Computed values

| Formula | Space group | System | Theory | Remark | Result | observed |
|---|---|---|---|---|---|---|
| 4H-SiC | P63mc | -0.5% uniaxial strain along [0001] | PET-OMat-S (machine-learned potential) | - | V/N 10 A^3/atom | unstrained SiC (R3m): volume = 10.35 Å³/atom (diffraction) |
| SnPtS4 | Imma | shear strain of +4.5% between the [100] and [010] directions | GGA-PBE | doubtful | electron effective mass m* 0.46 mₑ | - |
| GaAlO3 | - | 2D sheet | PBEsol+SOC | doubtful | IP 8.5 eV | - |
| Hf3Ti2Ga3 | P63/mcm | -1.6% biaxial strain in the (0001) plane | r²SCAN | - | magnetization M 0.2 μ_B/atom | - |